chromium nitride [I4/mmm, #139] / WC / electronic density of states near the Fermi level (within about 0.4 eV) 0.746 states/eV per atom / maximum site-projected spin moment 2.270 Bohr magnetons; vs measured: CrN (NaCl type): ordered moment = 2.4 μB (for Cr, low temperature, neutron diffraction)
Cd$_7$S$_2$Se$_2$Te$_3$ [R3m, #160] / r2SCAN / electron band mass 0.09 mₑ
W$_5$Co [Cmmm, #65], -2.25% uniaxial deformation along [100], cell otherwise fixed / EAM (force field) / energy relative to the unstrained structure 11.01 meV atom⁻¹ / stress along the uniaxial loading direction (positive for tension) -10.37 GPa
Pb$_3$MgHg$_2$Te$_6$ [Cmmm, #65] / MACE-MPA-0 (machine-learned potential) / volume 32.3 Å³/atom
Cr$_3$S$_4$ [R$\bar{3}$, #148] / mBEEF / volume 16.2 Å³/atom; vs measured: Cr3S4 (C2/m): volume = 15.71 Å³/atom (diffraction)
MnRh$_2$Cd$_4$ [P4/mmm, #123] / HSE06 / theoretical band gap 0.00 eV
NbWC$_2$ [Pmm2, #25], uniaxial strain ∥ [100]: +1% / r2SCAN / distance from W to its farthest first-shell neighbor 2.239 Å / average lateral strain -0.202 %
SnPbGe$_4$Si$_{10}$ [Amm2, #38], (010) in-plane biaxial strain of +0.75% / GLLB-SC / theoretical minimum direct band gap 0.664 eV
Au$_2$In$_2$Sn [P3m1, #156] / PBEsol / electronic density of states near the Fermi level (within about 0.2 eV) 0.392 states/eV per atom
Hg$_2$PoTe [P4/mmm, #123], uniaxial strain ∥ [110]: +2% / PET-MAD-S 1.6 (machine-learned potential) / minimum optical phonon frequency ω$_{min}$ at the Γ point (imaginary modes negative) 22.76 cm^-1
Zn$_2$GaIn [Pmma, #51] / MACE-MPA-0 (machine-learned potential) / volume 19.3 Å³/atom
C2H8ClN5O [P-1], -1.5% uniaxial strain along [001] / r2SCAN+D3(BJ) (remark: doubtful) / electron band mass 4.49 mₑ
MgZn$_5$Se$_2$Te$_4$ [P3m1, #156], (0001) in-plane biaxial strain of -1.2% / DD-RSH-CAM / theoretical band gap 1.88 eV
MgHg2Zn3Te6 [Pmm2], at 4 GPa / r2SCAN / electron band mass 0.10 mₑ
Rb3OsS4 [I4/mmm] / LDA / total magnetic moment per atom 0.00 μ_B/atom
Ta2MoWSi2C6 [Cm] / vdW-DF3-opt2 / electronic density of states near the Fermi level (within about 0.4 eV) 0.425 states/eV per atom
Ag3InP2O8 [C2/m] / DSH / theoretical band gap 4.37 eV
Ga$_4$AlBN$_4$Sb$_2$ [Cm, #8] / r2SCAN / volume 14.6 Å³/atom
AgPbSeF [P4/nmm, #129] / PET-MAD-S 1.6 (machine-learned potential) / volume 20.3 Å³/atom
Ti$_2$PtAl$_3$ [Cmmm, #65], shear strain of +4.5% between the [100] and [010] directions / PBEsol+DMFT / max. long-lived d moment (PM state) 0.275 Bohr magnetons / largest unscreened (instantaneous) d-shell local moment 1.650 Bohr magnetons / quasiparticle mass enhancement factor m*/m$_b$ 1.250
CsGaCdCl$_6$ [P312, #149] / HSE06 (remark: doubtful) / harmonic mean of the directional hole effective masses 3.300 mₑ
Ti3VO8 [C222], -2.25% biaxial strain in the (100) plane / r2SCAN / volume 11.0 Å³/atom
Cs2RhCl5 [P4/mmm] / revTPSS / electronic density of states near the Fermi level (within about 0.2 eV) 0.776 states/eV per atom / maximum site-projected spin moment 0.240 Bohr magnetons
half-Heusler ZrPtPb / LDA / elastic modulus C$_{44}$ 66.08 GPa / Voigt-Reuss-Hill Poisson ratio ν$_{VRH}$ 0.317 / longitudinal acoustic velocity (polycrystalline average) 4.211 km/s / polycrystalline transverse sound velocity 2.179 km/s / Debye temperature derived from elastic moduli 261.4 K
Cs2Sr2PAs [P4mm], -1.5% biaxial strain in the (001) plane / PBE0 / theoretical minimum direct band gap 2.609 eV
Li4UO5 [I4/m] / M08-SO / theoretical band gap 7.99 eV
Hg$_3$STe$_2$ [Imm2, #44] / WC / volume 31.5 Å³/atom
Ti3Ni4 [I4/mmm], on the lattice of Ti3Pd4 / EAM (force field) / G$_{Hill}$ 20.68 GPa / E$_{Hill}$ 56.44 GPa / elastic modulus C$_{11}$ 74.72 GPa / elastic modulus C$_{12}$ 63.98 GPa / elastic modulus C$_{13}$ 65.80 GPa / elastic modulus C$_{33}$ 90.73 GPa
barium bismuthate [Pm$\bar{3}$m, #221], under 2 GPa pressure / LAK / theoretical band gap 0.00 eV
Sr$_2$Ag$_2$ZrSe$_4$S [Cm, #8] / evGW@r2SCAN / theoretical minimum direct band gap 1.627 eV
In$_3$Te$_4$ [R$\bar{3}$m, #166] / SOGGA11 / electronic density of states near the Fermi level (within about 0.2 eV) 0.196 states/eV per atom
CSe [Pnma, #62], under 1 GPa pressure / B3LYP / theoretical minimum direct band gap 3.924 eV